Calculations on RuMo2Si6 (P-3m1) (at 6 GPa) with WC yield a computed E_gap of 0.00 eV.
With B3LYP, we obtain for YCrO3 (R-3c) (-1.5% biaxial strain in the (0001) plane) a computed E_gap of 4.41 eV.
Calculations on a sheet of As4S3Se3 with PBE+D3 yield a computed E_gap of 0.74 eV.
With HSE03, we obtain for LaGdO3 (P3m1) (remark: doubtful: the k-points may have missed a band edge, or a crossing of bands) a computed E_gap of 5.34 eV.
Calculations on a sheet of ZrTe2I2 with BLYP yield a computed E_gap of 1.07 eV.
With GLLB-SC, we obtain for LiInPI (R3m) (at a pressure of 0.5 GPa) a computed E_gap of 1.37 eV.
Experiment gives NiS (hexagonal NiAs-type, low-temperature phase, P63/mmc) a band gap of 0.15 eV (single crystal, optical reflectivity). Calculations on NiS (Fm-3m) with HSEsol yield a computed E_gap of 0.00 eV.
With WC, we obtain for Ba2SnTiO6 (P4/mmm) a computed E_gap of 1.63 eV.
Experiment gives H2CdO2 (P-3m1) a band gap of 4.45 eV (nanostructure, 40 nm, optical absorption). Calculations on brucite-type H2CdO2 (biaxial ε_∥ = -0.5%, (0001) plane) with HSE06@PBE yield a computed E_gap of 3.34 eV.
With DFT (r2SCAN), we obtain for SrCaZr2O6 (Fm-3m) a computed E_gap of 3.90 eV.
Calculations on Ni2STe (R3m) with PBE+D3(BJ) yield a computed E_gap of 0.00 eV.
Experimentally, Al0.5In0.5P (alloy, F-43m) has a smallest direct gap of 2.61 eV (film, 6e+17 carriers per cm³, p-type cladding layer in laser structure, photoreflectance). Calculations on InAlP2 (R3m) (uniaxially strained by -2.4% along [11-20]) with HSE03 yield a computed E_gap of 1.53 eV.